Simulation summary

crystal  symmetry  functional  cell volume per atom [A^3/atom]  measured
pyrochlore-type La2O7Zr2  -  r2SCAN  14  volume = 14.26 Å³/atom (diffraction)
CuNiO8Te2  P2_1/c, monoclinic  HSE06  11  -
HfLa3Sb5  P6_3/mcm, hexagonal  r2SCAN  29  -
Magnéli phase V5O9  P-1  r2SCAN+U  10  volume = 10.00 Å³/atom (diffraction)
Co3LiNiS4  P-42m, tetragonal  r2SCAN  17  -
AgAuMn  Pnma, orthorhombic  r2SCAN  17  -
Au3Fe  P4/mmm, tetragonal  r2SCAN  17  -
B2Be3O6  C2, monoclinic  r2SCAN  7  -
Mo2N3V  P-6m2, hexagonal  r2SCAN  9  -
AuCl10Cs4Sb  P4/mmm, tetragonal  r2SCAN+rVV10  33  -
Cs5GdTe4  I-4  PBE  64  -
AsGe2Mn3Nb3  P-62m, hexagonal  PBE  15  -